Calculated properties

DFT (PBEsol) run on TiZrO₄ in R3̄m, under 6 GPa pressure finished: change in volume = -2.174 %
optB88-vdW run on HfTe₂ in P3̄m1, uniaxial [11̄00] strain of -3% finished: lowest optical phonon at the zone centre (negative if imaginary) = 77.03 cm⁻¹
DFT (PBEsol) run on PtNiGa2 in P4/mmm finished: volume = 13.3 Å³ per atom
DFT (PBEsol) run on La₂ScAlO₆ in P6̄m2 finished: mean electron mass = 1.03 electron masses
r2SCAN meta-GGA run on Sr₂Sc₂FeO₆ in P1 finished: net moment = 0.00 μB per atom
DFT (PBE) run on MgCdZnO3 in P3m1, +1.5% uniaxial strain along [1-100], other dimensions held finished: mean electron mass = 0.19 electron masses
DFT (PBEsol) run on Ni5Al3 in Cmmm, -2% biaxial strain in the (001) plane (remark: doubtful: the k-mesh, or the interpolation on it, may be too coarse) finished: density of states within about 0.2 eV of the Fermi level = 0.484 states/eV per atom
DFT (PBE) run on TiTa3O8 in P2/m (remark: doubtful: it includes the strain energy of another functional's geometry) finished: energy of formation = -2.71 eV per atom
RPBE run on BaPbTi2O6 in P4/mmm finished: energy of formation = -2.64 eV per atom
r2SCAN meta-GGA run on cubic perovskite PbSnO3 in Pm-3m finished: energy of formation = -1.58 eV per atom
optB86b-vdW run on In in Fm3̄m finished: volume = 26.6 Å³ per atom [experimental value: In (I4/mmm): volume = 25.49 Å³/atom (diffraction)]
GW (G0W0 from PBE) run on rutile-type CaBr₂ finished: calculated smallest direct gap = 6.619 eV
DFT (PBEsol) run on Hf₂ZrTiO₈ in I4̄2m finished: volume = 10.8 Å³ per atom
DFT (PBEsol) run on SrGaSb in R3 finished: calculated band gap = 0.00 eV
DFT (PBE) run on InGaAl2N4 in Cm, -1.6% biaxial strain in the (001) plane finished: energy relative to the unstrained cell = 6.574 meV/atom, mean in-plane stress, positive in tension = -5.198 GPa
DFT (PBE) run on CoNi₃Si₂ in P2₁/m, (001) in-plane biaxial strain of +2.4% finished: calculated band gap = 0.00 eV
DFT (PBE) run on Pb₂SnTiO₆ in R3m (remark: doubtful: it includes the strain energy of another functional's geometry) finished: energy relative to the Pmm2 structure = 1.51 meV/atom
DFT (PBEsol) run on wolframite-type ScNbO₄ in P2/c finished: volume = 11.5 Å³ per atom
DFT (PBEsol) run on YHg in R3̄m finished: volume = 26.8 Å³ per atom [experimental value: YHg (Pm-3m): volume = 24.92 Å³/atom (diffraction)]
WC run on K2Hg2BiSb in P-6m2, at 3 GPa finished: volume = 30.0 Å³ per atom
PET-OMat-S (machine-learned potential) run on Ga4P3As in Cm finished: shear modulus (Hill average) = 46.01 GPa, Young's modulus (Hill average) = 113.7 GPa, Poisson's ratio (Hill average) = 0.235, Vickers hardness (empirical estimate) = 6.948 GPa, longitudinal speed of sound in a polycrystal = 5.559 km/s, transverse speed of sound in a polycrystal = 3.271 km/s
HSE06@PBE run on InGaN₂ in P3m1, uniaxial [0001] strain of +2.4% finished: calculated smallest direct gap = 1.157 eV [experimental value: In0.5Ga0.5N (alloy, wurtzite, P63mc): band gap = 1.75 eV (film, 295 K, optical absorption)]
DFT (PBEsol) run on 2H-WTe₂ in P6₃/mmc finished: calculated smallest direct gap = 0.886 eV
DFT (PBEsol) run on B2 ZrRu in Pm3̄m, (001)-plane biaxial strain: +2.4%, cell clamped out of plane finished: mean distance to the nearest neighbour = 2.844 Å, shortest distance from Ru to its first shell of neighbours = 2.844 Å, longest distance from Ru to its first shell of neighbours = 2.844 Å